Zn₃P₂S₈ (P4̄n2); DFT (r2SCAN); cell volume per atom 21 Å3/atom [lab value: volume = 21.31 Å³/atom (diffraction)]
Zr₂TlB₃ (P6̄m2); DFT (r2SCAN); magnetic moment 0.0 μ_B/atom
GaAlP2 (R3m), (01-18) surface; DFT (r2SCAN); surface energy σ 1.0 J/m2
Ba₂CdO₃ (Imm2); r2SCAN+rVV10; ρ 6.42 g/cm³; decomposition energy (negative if stable) 63 meV atom⁻¹; cohesive energy (E_coh) 4.66 eV/atom
Sb3TeSe3 (I-43m); r2SCAN+rVV10; cell volume per atom 29 Å3/atom
Nb36O37 (Cmmm), (201) surface; DFT (r2SCAN); surface energy σ 2.1 J/m2
La₄YAu₂Bi (P2₁2₁2₁); r2SCAN+rVV10 (remark: the magnetic order is undecided); magnetic moment 0.1 μ_B/atom
CrB₂ (Pmmn); DFT (r2SCAN); ρ 5.04 g/cm³; decomposition energy (negative if stable) 131 meV atom⁻¹; cohesive energy (E_coh) 5.51 eV/atom; DOS at the Fermi level 0.23 per eV per atom [lab value: CrB2 (P6/mmm): density = 5.2 g/cm³ (ceramic, bulk density)]
Cs₈Pb₇SnO₁₂(1 1 0) surface (Pm); DFT (r2SCAN) (remark: a learned potential puts a cut that couldn't be used 0.32 J/m² lower); ionization potential (semilocal DFT) 4.14 eV; χ (semilocal DFT) 1.55 eV
Sb3AsTe2 (P-3m1); r2SCAN+rVV10; magnetic moment 0.0 μ_B/atom
TaReO₆ (R3); DFT (r2SCAN); cell volume per atom 14 Å3/atom
ordered Hf₀.₅Ti₁.₅N (Amm2); r2SCAN+rVV10; magnetic moment 0.0 μ_B/atom
LaSiO₃F (P6̄2c); DFT (r2SCAN); ρ 4.92 g/cm³; decomposition energy (negative if stable) 26 meV atom⁻¹; cohesive energy (E_coh) 6.62 eV/atom
2H-WTe2 (P63/mmc); DFT (r2SCAN); magnetic moment 0.0 μ_B/atom
ordered Rb₀.₅K₀.₅TaTeO₆ (Imm2); hybrid DFT (HSE06); theoretical min. direct gap 4.70 eV; ρ 5.74 g/cm³; decomposition energy (negative if stable) 0 meV atom⁻¹
NaCdIn₃(P₂S₆)₃ (R3); hybrid DFT (HSE06); theoretical band gap in the presence of spin-orbit coupling 2.53 eV